First-principles data

Mo7Si16AsO48 (P1)
functional: HSE06
calculated VBM–CBM gap: 1.60 eV

Na₆Ag₄Mg₅Si₅O₂₀ (I4̄, tetragonal)
functional: r2SCAN+rVV10
calculated VBM–CBM gap: 2.27 eV

perovskite-type YRh3B (Pm-3m)
functional: PBEsol
calculated VBM–CBM gap: 0.00 eV
expt.: band gap 0 eV (a metal, no gap)

InGa7O12 (P-1)
functional: r2SCANh
calculated VBM–CBM gap: 3.78 eV

KNbO₃ (R3m, rhombohedral)
functional: HSE06
calculated VBM–CBM gap: 4.00 eV

LaAgTe₂ (R3̄m, rhombohedral)
functional: HSE06
calculated VBM–CBM gap: 2.22 eV

Cs₄Na₃CaSbTe₃ (C2/m, monoclinic)
functional: HSE06+D3
calculated VBM–CBM gap: 2.26 eV

ordered Sn₀.₇₅Ge₀.₂₅O₂ (Cmmm, orthorhombic)
functional: an optimally tuned hybrid with spin-orbit coupling
calculated VBM–CBM gap: 3.55 eV

MnAl₂B (Cmcm, orthorhombic)
functional: r²SCAN
calculated VBM–CBM gap: 0.00 eV

Ba(O₂)₂ (Immm, orthorhombic)
functional: r2SCAN+rVV10
calculated VBM–CBM gap: 0.00 eV

Hf(CO₃)₂ (P2₁/c, monoclinic)
functional: r²SCAN
calculated VBM–CBM gap: 4.09 eV

Bi2Fe4O9 (Pbam)
functional: HSE06
calculated VBM–CBM gap: 3.59 eV
expt.: optical gap 2.13 eV (mullite-type, powder, direct transition, calcined above 873 K, diffuse reflectance)

Ba₂HfZrO₆ (Fm3̄m, cubic)
functional: r²SCAN
calculated VBM–CBM gap: 3.94 eV

Tl₂CaTe₂ (P3̄m1, trigonal), start: r²SCAN
functional: GW (G0W0 from r2SCAN)
calculated VBM–CBM gap: 1.15 eV

Ta₂V₃B₁₂ (C2/m, monoclinic)
functional: r²SCAN
calculated VBM–CBM gap: 0.00 eV

BeAl₂C₂ (Ibca, orthorhombic)
functional: HSEsol
calculated VBM–CBM gap: 1.21 eV

SnB₃O₆ (Pa3̄, cubic)
functional: PBEsol
calculated VBM–CBM gap: 3.45 eV

Sr₁₄Ni₇O₂₇ (P3, trigonal)
functional: r²SCAN
calculated VBM–CBM gap: 1.18 eV

YFe11Si (Imm2)
functional: PBEsol
calculated VBM–CBM gap: 0.00 eV

CeMn₂Hf₂O₈ (C2/m, monoclinic)
functional: HSE06
calculated VBM–CBM gap: 2.57 eV

LiInHfS₄ (P4₁22, tetragonal)
functional: HSE06
calculated VBM–CBM gap: 2.55 eV

LaNb3O9 (P212121)
functional: HSE06
calculated VBM–CBM gap: 3.66 eV
expt.: LaNb3O9 (perovskite): band gap 3.22 eV

Ba₂Sr₄Hf₃O₁₀S₂ (Cmce, orthorhombic)
functional: DD-r2SCANH with spin-orbit coupling
calculated VBM–CBM gap: 4.79 eV

Li12Mg3Zr6N14 (P-3)
functional: HSE06
calculated VBM–CBM gap: 3.13 eV

BiSc₃Ti₅O₁₆ (C2/m, monoclinic)
functional: DD-r2SCANH with spin-orbit coupling
calculated VBM–CBM gap: 3.61 eV

Cd5SeS4 (R3m)
functional: HSE06+D3
calculated VBM–CBM gap: 1.77 eV

Bi₂MgTe₄ (R3̄m, rhombohedral)
functional: HSE06 with spin-orbit coupling
calculated VBM–CBM gap: 0.12 eV

Ti₃Ru₂Pd₂ (I4/mmm, tetragonal)
functional: r²SCAN
calculated VBM–CBM gap: 0.00 eV

AgZn₂IrO₄ (P3̄m1, trigonal)
functional: HSE06
calculated VBM–CBM gap: 1.18 eV

Sc₄Te₄Se (C2/m, monoclinic)
functional: HSE06
calculated VBM–CBM gap: 0.00 eV

LaCuTeS (P2₁/c, monoclinic)
functional: HSE06
calculated VBM–CBM gap: 1.05 eV

Li₁₇Zr₉N₁₇ (Cm, monoclinic)
functional: HSE06
calculated VBM–CBM gap: 1.48 eV